First-principles data

Hf6CoZn2 (P-62m); r²SCAN; volume 19.0 Å³ per atom
AcZnPuO6 (P312); r²SCAN+U; volume 15.1 Å³ per atom
La4IrPS2 (P2/m); r²SCAN+rVV10; volume 26.5 Å³ per atom
ordered In0.25Al0.75BO3 (R32); r²SCAN; volume 8.8 Å³ per atom
TcHBrCl6 (P1); r²SCAN+rVV10; volume 26.1 Å³ per atom
K4La3CeS8 (R-3m); r²SCAN+rVV10; volume 28.5 Å³ per atom
Rb2NiSnBr6 (Fm-3m); r²SCAN+U+rVV10; volume 31.9 Å³ per atom
Hf2RhCu3 (P4mm); r²SCAN; volume 15.2 Å³ per atom
BaLa3Mg4 (Pmmm); r²SCAN; volume 33.7 Å³ per atom
ScMgZrCu (P4mm); r²SCAN; volume 19.7 Å³ per atom
Sr3IrCu (Pmmn); r²SCAN; volume 30.4 Å³ per atom
C4H6CdClN3O3S (P-1); r²SCAN+rVV10; volume 10.5 Å³ per atom [experimental value: volume 10.72 Å³/atom (100 K, diffraction)]
WCo8 (I4/mmm); r²SCAN; volume 11.3 Å³ per atom
CsAuC2 (P4/mmm); r²SCAN; volume 29.7 Å³ per atom
Mo2Mn3Si (P6_3/mmc); r²SCAN; volume 13.0 Å³ per atom
RaFeO3 (R3m); r²SCAN+U; volume 13.9 Å³ per atom